Simulation summary

Q: What does DFT-HSE06 give for AcSCl in F-43m?
A: The calculated min. direct gap is 4.837 eV.

Q: What does DFT-PBEsol give for y-yttrium pyrosilicate?
A: The ⟨ε∞⟩ is 3.343 and the orientationally averaged refractive index in the long-wavelength limit is 1.828.
In experiments on Y2Si2O7 (phase not stated), the refractive index is 1.738 (at 589 nm, middle principal value).

Task: estimate the DFT-PBEsol result for SrMgPd2Zn in I-4m2.
Answer: average volume per atom 20.3 Å³/atom

Task: estimate the DFT-r2SCAN result for AgAlS2 (silver aluminium sulfide) in P3m1 ((10-10) biaxial strain, ε = +0.5%).
Answer: frequency of the lowest Γ-point optical mode (negative values denote imaginary frequencies) 30.90 1/cm

Task: estimate the PET-OMat-S (machine-learned potential) result for ordered SnS0.375Se0.125Te0.5 in R-3m.
Answer: frequency of the lowest Γ-point optical mode (negative values denote imaginary frequencies) -53.14 1/cm

Q: What does DFT-r2SCAN give for Ag6TeSe6 in R-3m?
A: The ΔEf is -0.02 eV per atom.

Task: estimate the PET-OMAD-S (machine-learned potential) result for TiAgAl5 in P4/mmm (remark: doubtful: it relaxed to a cell whose proportions differ from the given one's by over 8%).
Answer: Voigt–Reuss–Hill shear modulus 33.26 GPa, VRH Young's modulus 89.44 GPa, C11 164.2 GPa, C12 33.37 GPa, C13 90.28 GPa and C33 107.4 GPa

Q: What does DFT-r2SCAN give for cubic ReO3 in Pm-3m (at 12 GPa)?
A: The average volume per atom is 12.6 Å³/atom.
Experiment gives ReO3 (Pm-3m) at ambient pressure a volume of 13.02 Å³/atom (diffraction).

Task: estimate the DFT-PBEsol result for CaMgZnAl in F-43m (under 3 GPa pressure).
Answer: frequency of the lowest Γ-point optical mode (negative values denote imaginary frequencies) 129.9 1/cm

Q: What does vdW-DF2 give for NbWS4 in P2/m?
A: The calculated band gap is 0.00 eV.

Q: What does PET-OMat-S (machine-learned potential) give for Na2ThAs2 in P-3m1 (remark: without LO-TO splitting)?
A: The highest optical phonon frequency at Γ is 193 1/cm.

Q: What does DFT-r2SCAN give for Pd5In in P4/mmm?
A: The electronic DOS in a window of about ±0.2 eV centered on the Fermi energy is 0.894 states/eV per atom, the polarization-averaged intraband plasma energy is 5.206 eV, the intraband plasma energy for polarisation parallel to the basal plane is 5.151 eV, the c-axis unscreened plasma energy is 5.315 eV, the ⟨ρλ⟩ (orientational average) is 9.190 10⁻¹⁶ Ω m² and the ρλ figure of merit for basal-plane transport is 8.567 10⁻¹⁶ Ω m².

Task: estimate the r²SCAN+D3(BJ) result for bismuthinite (Bi2S3) in Pnma (+2.4% shear strain between [010] and [100]) (remark: without LO-TO splitting).
Answer: highest optical phonon frequency at Γ 307 1/cm

Task: estimate the DFT-r2SCAN result for TiGaTa2C4 in P2/m.
Answer: electron-phonon coupling constant λ 0.633 and mean free path le of conduction electrons at room temperature 4.903 nm

Task: estimate the optB88-vdW result for Sc3TiIn4 in I4/mmm.
Answer: electronic DOS in a window of about ±0.2 eV centered on the Fermi energy 0.848 states/eV per atom, near-EF spin polarization -12.74 % and largest local magnetic moment (spin contribution) 0.984 Bohr magnetons

Q: What does AM05 give for wurtzite magnesia?
A: The calculated band gap is 3.41 eV.
Experimentally, MgO (rock-salt, Fm-3m) has a band gap of 7.8 eV (approximate).

Task: estimate the PET-OMat-S (machine-learned potential) result for Cd2YSnN in P4/mmm (remark: without LO-TO splitting).
Answer: highest optical phonon frequency at Γ 326 1/cm

Task: estimate the DFT-PBEsol result for TiRhCuPb in F-43m.
Answer: average volume per atom 15.8 Å³/atom

Task: estimate the PET-MAD-S 1.6 (machine-learned potential) result for GaAlSb2 in Pmm2.
Answer: frequency of the lowest Γ-point optical mode (negative values denote imaginary frequencies) 43.57 1/cm, Tr(κL)/3 at room temperature 32.23 W m⁻¹ K⁻¹ and average κL at room temperature (isotopically pure) 32.75 W m⁻¹ K⁻¹

Task: estimate the PET-OMAD-S (machine-learned potential) result for ordered Sn0.25Ge0.75S0.5Se0.5 in R3m.
Answer: average volume per atom 21.7 Å³/atom

Task: estimate the DFT-PBEsol result for Ta4W4CuRu in Cmmm.
Answer: average volume per atom 15.9 Å³/atom

Q: What does DFT-PBEsol give for RaBe2AsP in Cmcm?
A: The bulk elastic modulus is 66 GPa.

Task: estimate the DFT-r2SCAN result for WAlSe2S2 in Cmmm.
Answer: theoretical density 5.792 g/cm^3, mean nearest-neighbor separation 2.396 Å, a 7.872 Å, b-axis lattice constant 9.058 Å, length of lattice vector c 3.481 Å and average nearest-neighbor distance around S (CN = 3) 2.347 Å

Q: What does PET-OMat-S+D3(BJ) (machine-learned potential) give for AuAlSeS in Pma2?
A: The bulk elastic modulus is 27 GPa.